| Compound | Symmetry | System | experimental value | Functional | Result |
|---|---|---|---|---|---|
| cubic K3Sb | - | under an applied pressure of 1 GPa | K3Sb (cubic, BiF3 type, Fm-3m) at ambient pressure: a = 8.493 Å, density = 2.59 g/cm³ (X-ray density) | DFT (LDA) | lattice constant a 8.048 Å; density 3.046 g/cm³; mean distance to the nearest neighbour 3.485 Å; shortest distance from Sb to its first shell of neighbours 3.485 Å; longest distance from Sb to its first shell of neighbours 3.485 Å; change in volume -5.105 % |
| Cs2HgGeBr6 | P4/mmm | -1% biaxial strain in the (001) plane | - | DFT-PBEsol | lattice constant a 5.430 Å; lattice constant c 22.36 Å; density 5.130 g/cm³; mean distance to the nearest neighbour 2.931 Å; shortest distance from Hg to its first shell of neighbours 2.717 Å; longest distance from Hg to its first shell of neighbours 2.972 Å |
| In5GaP6 | P3m1 | +1.5% uniaxial strain along [0001] | - | DFT-PBEsol | lattice constant a 4.093 Å; lattice constant c 20.44 Å; density 4.647 g/cm³; mean distance to the nearest neighbour 2.500 Å; shortest distance from Ga to its first shell of neighbours 2.370 Å; longest distance from Ga to its first shell of neighbours 2.469 Å |
| WMo2N3 | P-3m1 | biaxial ε∥ = +2%, (0001) plane | - | DFT-PBEsol | lattice constant a 2.886 Å; lattice constant c 16.86 Å; density 11.41 g/cm³; mean distance to the nearest neighbour 2.173 Å; shortest distance from N to its first shell of neighbours 2.168 Å; longest distance from N to its first shell of neighbours 2.196 Å |
| Eu5Si2Bi2 | Cmce | - | - | PBE+U | lattice constant a 16.60 Å; lattice constant b 8.539 Å; lattice constant c 8.350 Å |
| stannite Cu2ZnSnSe4 | - | biaxial ε∥ = -1.2%, (001) plane | unstrained Cu2ZnSnSe4 (stannite, I-42m): density = 5.67 g/cm³ (298 K); unstrained Cu2ZnSnSe4 (I-42m): a = 5.692 Å (polycrystal, powder X-ray diffraction) | DFT-r2SCAN | lattice constant a 5.623 Å; lattice constant c 11.59 Å; density 5.684 g/cm³; mean distance to the nearest neighbour 2.432 Å; shortest distance from Zn to its first shell of neighbours 2.464 Å; longest distance from Zn to its first shell of neighbours 2.464 Å |
| Mg2Cl3Br | P-6m2 | - | - | DFT-PBEsol | lattice constant a 4.316 Å; lattice constant c 9.817 Å; density 2.462 g/cm³; mean distance to the nearest neighbour 2.440 Å |
| marcasite-type RuAs2 | - | - | a = 5.428, b = 6.183, c = 2.969 Å (diffraction, on the paper's own axes), density = 8.25 g/cm³ (marcasite, from X-ray cell) | DFT-PBEsol | lattice constant a 5.431 Å; lattice constant b 6.171 Å; lattice constant c 2.967 Å; density 8.380 g/cm³; mean distance to the nearest neighbour 2.435 Å |